First-principles data

In the lab, Y (hcp, P63/mmc) shows a work function of 3.1 eV (polycrystal). According to DFT (LDA), the hexagonal close-packed yttrium(0001) surface (thickness t = 13.9 Å) has a vacuum work function of 2.7 eV.
According to DFT-r2SCAN, AlCo$_{2}$O$_{4}$ spinel has a largest local spin magnetic moment μ$_{spin}$ of 2.904 μB.
As measured, NaNO2 (Imm2) has an optical gap of 3.14 eV (293.15 K, optical absorption edge). At the DFT-r2SCAN level, ferroelectric sodium nitrite shows a calculated width of the largest electronic gap close to E$_{F}$ of 2.796 eV and a calculated E$_{gap}$ (HOMO-LUMO) of 2.796 eV.
According to LAK, Mo2AsP3 (space group Cm) has a DOS within ~0.4 eV of E$_{F}$ of 0.279 states/eV per atom.
According to PBEsol+SOC, the cadmium(II) oxide(1 1 0) surface (space group No. 225) (thickness t = 8.3 Å) has a DOS within ~0.2 eV of E$_{F}$ of 0.222 states/eV per atom.
According to DFT-PBE, In2GaAlN4 (space group Pm) (remark: doubtful) has a static relative permittivity of 12.
According to DFT-PBE, the neutral Pt vacancy in PtTe (space group No. 166) ((0001)-oriented, in-plane biaxial strain of -1%, supercell size 28 atoms) has an average outward relaxation of the first-neighbor shell around the defect of -0.442 Å and a maximum displacement of a host atom from its unrelaxed position of 0.470 Å.
Experimentally, Bi2Te3 (R-3m) has a formation enthalpy of -77.4 kJ/mol (298 K). At the MACE-MPA-0+D3(BJ) (machine-learned potential) level, bismuth(III) telluride (space group No. 166) shows an E$_{form}$ of -0.3 eV atom⁻¹.
At the DFT-PBEsol level, the ZrGeSi(1 1 0) surface (space group No. 22) (thickness t = 4.4 Å) shows a mean nearest-neighbour distance of 2.541 Å, a film thickness (nucleus to nucleus) of 2.550 Å and a shortest interatomic distance of 2.496 Å.
According to DFT (LDA), the (11-20) surface of Pb2STe (space group R-3m) (8.7 Å film) has a conduction band minimum below the vacuum level of 3.8 eV.
According to DFT-PBE, a nanosheet of ordered GeTe$_{0.25}$Se$_{0.75}$ has a hole effective mass m$_{h}$* harmonically averaged over directions of 0.215 m_0 and a mixing enthalpy ΔH$_{mix}$ with respect to GeTe and GeSe in the same 2D structure of 4.855 meV/atom.
At the PBE+D3(BJ) level, InLu$_{2}$SbO$_{6}$ (space group No. 146) shows a calculated bandgap of 2.3 eV.
According to MACE-MPA-0 (machine-learned potential), the neutral Cu vacancy (site 2 of 2) in copper zinc tin sulfide (space group No. 82) (32-atom cell, chemical potentials of the pure elements) has an energy of formation of 0.6 eV.
At the DFT-PBEsol level, a Ge atom occupying an Al lattice site in AlLaCaO$_{4}$ (space group No. 107) (1 out of 5) shows a calculated width of the largest electronic gap close to E$_{F}$ of 2.959 eV and a calculated E$_{gap}$ (HOMO-LUMO) of 0.000 eV.
According to PBE+D3, Janus SnSSe has a V/N of 25 Å³ per atom.
According to DFT-PBE, substitutional Cd in face-centered cubic platinum (1 out of 27) has an energy of substitution of -0.7 eV.
In the lab, SnS2 (P-3m1) shows an electron affinity of 4.16 eV (single crystal, 300 K, slight surface contamination, possible band bending, XPS and IPES). According to DFT-HSE06, a nanosheet of berndtite (tin(IV) sulfide) (space group No. 164) (1 monolayer) has a conduction band minimum below the vacuum level of 4.9 eV.
According to DFT-PBE, the zinc silicon nitride(11$\bar{2}$0) surface (space group No. 156) (thickness t = 4.6 Å) has a calculated bandgap of 1.1 eV.
In the lab, bulk WS2 (P63/mmc) shows a smallest direct gap of 1.98 eV (300 K, A exciton transition energy, exciton binding not added). At the HSE06@PBE level, a nanosheet of tungstenite (tungsten disulphide) (space group No. 194) (number of layers: 2) shows a calculated smallest direct gap of 2.378 eV.
According to optB86b-vdW, the (001) surface of HfZr2N3 (space group Immm) (19.3 Å film) has a DOS within ~0.2 eV of E$_{F}$ of 0.395 states/eV per atom.
At the DFT (LDA) level, the ordered Mg$_{0.5}$Cd$_{0.5}$Te(11$\bar{2}$0) surface (space group No. 156) (thickness t = 9.1 Å) (remark: doubtful: it includes the strain energy of another functional's geometry) shows an E$_{surf}$ of 0.4 J m-2.
According to DFT-PBE, W2Re2S4TeSe3 (space group Pm) (remark: doubtful: it includes the strain energy of another functional's geometry) has an energy of mixing ΔE$_{mix}$ (reference states: WReS$_{2}$Se$_{2}$ and WReS$_{2}$Te$_{2}$, both in space group Pm) of -0.926 meV/atom.
According to PBE+D3(BJ), the BiPbAg$_{2}$Li$_{4}$(11$\bar{2}$0) surface (space group No. 160) (thickness t = 7.1 Å) (remark: doubtful: it includes the strain energy of another functional's geometry) has an E$_{surf}$ of 0.9 J m-2.
According to PW91, zinc-blende SiGe (space group F-43m) has a calculated smallest direct gap of 1.478 eV.